DFT results

[PBE] Ti3NbN4 in P4/mmm: lowest optical phonon frequency at Γ (imaginary shown as negative) = 149.4 1/cm
[r2SCAN] Zr3NbC4 in Pm-3m: V/N = 12.6 Å³ per atom
[SCAN] zirconium titanate in Pc, -3.6% biaxial strain parallel to (010): electron effective mass = 2.38 mₑ
[r²SCAN+rVV10] W3MoSe8 in P-6m2: hole effective mass (harmonic mean over directions) = 0.893 mₑ, isotropic shear modulus μ (Hill approximation) = 37.06 GPa, E_VRH = 89.56 GPa, elastic tensor component C11 = 198.7 GPa, elastic tensor component C12 = 43.50 GPa
[PBE] Fe2Ni3 in P-3m1, -4.5% biaxial strain parallel to (0001): out-of-plane strain ε⊥ for the (0001) orientation = 0.803 %
[PET-OMAD-S (machine-learned potential)] Rb2FBr in P4/mbm, at 4 gigapascals: V/N = 25.1 Å³ per atom
[PBEsol] TaNbP2 in Imm2, +2% biaxial strain parallel to (001): V/N = 15.8 Å³ per atom
[PBEsol] BaSrRu2O6 in Imm2, at 5 gigapascals: computed band gap = 0.00 eV
[LAK] SnGe3S2Se2 in Imm2 (remark: doubtful: it includes the strain energy of another functional's geometry): formation energy per atom = -0.14 eV per atom
[PBEsol] SMoO6 in P4/mbm: density of states within about 0.4 eV of the Fermi energy = 0.223 states/eV per atom
[HSE06@PBE] zinc-blende boron nitride, -2% biaxial strain parallel to (001): computed smallest valence-to-conduction band gap at the same k-point = 10.53 eV; vs experimental value: BN (hexagonal (layered), P63/mmc): smallest direct gap = 6.42 eV (film, 300 K, photocurrent excitation spectroscopy)
[RPBE] AgCu2Sn in F-43m: density of states within about 0.2 eV of the Fermi energy = 0.221 states/eV per atom, avg. Fermi velocity vF = 12.13 10⁵ m/s